DFT results

Ag3AuSe2 in R32 | r²SCAN | pressure derivative of the band gap: -23.6 meV/GPa | calculated band-gap deformation potential dE_g/d ln V: 1.35 eV | calculated direct-gap volume deformation potential aV: 1.10 eV | bulk modulus B: 57.1 GPa
K7LiSi8 in Pa-3 | r²SCAN | pressure derivative of the band gap: 93.7 meV/GPa | calculated band-gap deformation potential dE_g/d ln V: -1.81 eV | calculated direct-gap volume deformation potential aV: -1.92 eV | bulk modulus B: 19.3 GPa
Mg14NiMnO16 in Pmmm, no. 47 | r2SCAN+U | pressure derivative of the band gap: -7.7 meV/GPa | calculated band-gap deformation potential dE_g/d ln V: 1.30 eV | normalized volume derivative of the magnetic moment, (V/M)(dM/dV): 0.09 | bulk modulus B: 169 GPa
AlF3 in Im-3, no. 204 | r²SCAN | pressure derivative of the band gap: 121 meV/GPa | calculated band-gap deformation potential dE_g/d ln V: -6.57 eV | calculated direct-gap volume deformation potential aV: -6.57 eV | bulk modulus B: 54.4 GPa; vs lab value: AlF3 (R-3c): bulk modulus 53.06 GPa (powder, 295 K, diamond-anvil X-ray diffraction)
C6H5BrN2O in P21/c | r2SCAN+rVV10 | pressure derivative of the band gap: -161 meV/GPa | calculated band-gap deformation potential dE_g/d ln V: 1.92 eV | calculated direct-gap volume deformation potential aV: 1.92 eV | bulk modulus B: 11.9 GPa
Mg2(AsO4)F in Cc, no. 9 | r²SCAN | pressure derivative of the band gap: 52.1 meV/GPa | calculated band-gap deformation potential dE_g/d ln V: -5.66 eV | calculated direct-gap volume deformation potential aV: -5.71 eV | bulk modulus B: 109 GPa
V5S8 in C2/m, no. 12 | r²SCAN | pressure derivative of the band gap: -4.8 meV/GPa | calculated band-gap deformation potential dE_g/d ln V: 0.33 eV | calculated direct-gap volume deformation potential aV: 0.36 eV | normalized volume derivative of the magnetic moment, (V/M)(dM/dV): 0.59 | bulk modulus B: 69.8 GPa
CuRhF6 in P-31c | r²SCAN | pressure derivative of the band gap: 14.7 meV/GPa | calculated band-gap deformation potential dE_g/d ln V: -1.06 eV | calculated direct-gap volume deformation potential aV: -1.19 eV | normalized volume derivative of the magnetic moment, (V/M)(dM/dV): 0.02 | bulk modulus B: 72.1 GPa
perovskite Mn2CrSbO6 | r2SCAN+U | pressure derivative of the band gap: 12.2 meV/GPa | calculated band-gap deformation potential dE_g/d ln V: -2.36 eV | calculated direct-gap volume deformation potential aV: -1.98 eV | normalized volume derivative of the magnetic moment, (V/M)(dM/dV): 0.13 | bulk modulus B: 193 GPa
SrV2O6 in C2/c, no. 15 | r²SCAN | pressure derivative of the band gap: 15.9 meV/GPa | calculated band-gap deformation potential dE_g/d ln V: -0.44 eV | calculated direct-gap volume deformation potential aV: -0.31 eV | bulk modulus B: 27.7 GPa
BaLaInO4 in P2_1/c, no. 14 | r²SCAN | pressure derivative of the band gap: 52.1 meV/GPa | calculated band-gap deformation potential dE_g/d ln V: -5.68 eV | bulk modulus B: 109 GPa
BaTi(AsO4)2 in P-3 | r²SCAN | pressure derivative of the band gap: -4.1 meV/GPa | calculated band-gap deformation potential dE_g/d ln V: 0.18 eV | calculated direct-gap volume deformation potential aV: 0.05 eV | bulk modulus B: 44.6 GPa